Simulation summary

Task: estimate the PBE+U result for MnV₃F₁₄ (C2/m).
Answer: net magnetization 0.2 Bohr magnetons per atom

Q: What does PET-OMat-S+D3(BJ) (machine-learned potential) give for Ga₃Al₃P₅As (P3m1) (+0.5% biaxial strain in the (0001) plane)?
A: The cell volume per atom is 21 Å³/atom.

Q: What does r²SCAN give for LiGaSTe (Fmmm) (at 1 GPa)?
A: The cell volume per atom is 20 Å³/atom.

Q: What does PBE+D3(BJ) give for GaBNSb (P-6m2) (on the lattice of AlBNSb) (remark: without LO-TO splitting)?
A: The top zone-centre optical mode is 937 cm^-1.

Task: estimate the PET-OMAD-S (machine-learned potential) result for Re₂MoO₉ (Cmmm).
Answer: cell volume per atom 15 Å³/atom

Task: estimate the PBE+D3(BJ) result for Bi4AsTe4Cl (C2/m) (-1% biaxial strain in the (100) plane).
Answer: maximum distance from As to its first-shell neighbors 3.014 Å and strain along the (100) plane normal 1.162 %

Q: What does WC give for matlockite (PbFCl) (-1.5% biaxial strain in the (001) plane)?
A: The computed minimum direct energy gap is 3.317 eV.
In the lab, unstrained PbFCl (P4/nmm) shows a band gap of 5.2 eV (single crystal, reflection spectroscopy).

Q: What does LDA give for Cu2SiO4 (I41/amd) (+2.4% biaxial strain in the (001) plane, other dimensions held)?
A: The computed band gap E_g is 0.0 eV.

Q: What does r²SCAN give for Ge3Si5 (Cm)?
A: The lattice parameter along the a axis is 14.17 Å, the lattice constant b is 3.904 Å, the unit cell dimension c is 6.392 Å, the density is 3.391 g/cc, the ⟨d_NN⟩ is 2.363 Å and the conventional unit cell angle β is 97.01 °.

Q: What does MACE-MPA-0 (machine-learned potential) give for Pb2SnTiO6 (P4mm)?
A: The lowest zone-center optical phonon frequency (negative if imaginary) is 26.05 cm^-1.

Task: estimate the MACE-MPA-0 (machine-learned potential) result for Ni4Co4CN (P4/mmm).
Answer: cell volume per atom 10 Å³/atom

Task: estimate the rigid-ion Morse (force field) result for SnSiGeO6 (P2) (remark: without LO-TO splitting).
Answer: top zone-centre optical mode 1049 cm^-1

Q: What does MACE-MPA-0 (machine-learned potential) give for Si₅C₃Ge₂ (I4̄m2) (at 1.5 GPa) (remark: doubtful: it relaxed to a cell whose proportions differ from the given one's by over 8%)?
A: The cell volume per atom is 14 Å³/atom.

Task: estimate the PBE+U result for Na₃Li₃NiO₄ (P6₃mc).
Answer: computed E_CBM − E_VBM over the mesh k-points only (may exceed the true E_g, taken as 0 if below 0.1 eV) 1.75 eV

Q: What does MEAM (force field) give for FeCoNi (P3m1)?
A: The G_Hill is 76.30 GPa, the Hill-averaged Young's modulus is 203.1 GPa, the C11 is 315.5 GPa, the C12 is 144.7 GPa, the C13 is 135.1 GPa and the C33 is 339.4 GPa.
Experiment gives FeCoNi (alloy, Fm-3m) a shear modulus of 65 GPa (isotropic average from single-crystal sound velocities) and a Young's modulus of 174 GPa (isotropic average from single-crystal sound velocities).

Task: estimate the PET-OMat-S (machine-learned potential) result for MoZr₂N₃ (P3̄m1).
Answer: cell volume per atom 11 Å³/atom